Computed values

Within DFT-HSE06, brucite-type H₂CoO₂ (+1.6% (0001) biaxial strain) is found to have a largest single-site spin moment (m_max) of 2.746 μ_B.

hexagonal ZnS (-3.6% (112̄0) biaxial strain) was studied in DFT-PBE, where its (112̄0) out-of-plane strain equals 3.302 %.

Within DFT-PBE, PtNi5Si3 [Amm2] is found to have a V/N of 12.1 A^3/atom.

barium calcium zirconium oxide (BaCaZr₂O₆) [P4/mmm, #123] (8 GPa) was studied in HSE06@PBE, where its calculated lowest direct bandgap equals 5.506 eV.

Within GFN1-xTB (tight binding), 2H-WSe2 [P63/mmc] (-1.5% uniaxial strain along [0001]) is found to have a V/N of 18.6 A^3/atom. As measured, unstrained WSe2 (P63/mmc) has a volume of 20.15 Å³/atom (diffraction).

intermetallic PbGa [I4̄m2, #119] was studied in PET-MAD-S 1.6 (machine-learned potential), where its V/N equals 26.0 A^3/atom.

Within DFT-PBEsol, costibite CoSbS [Pmn2₁, #31] is found to have a V/N of 16.5 A^3/atom. When it is measured, the volume is 17.15 Å³/atom (diffraction).

Within DFT-PBE, CdZnSe2 [P-4m2] (remark: without LO-TO splitting) is found to have a maximum zone-center phonon frequency (no LO-TO splitting) of 186 cm⁻¹.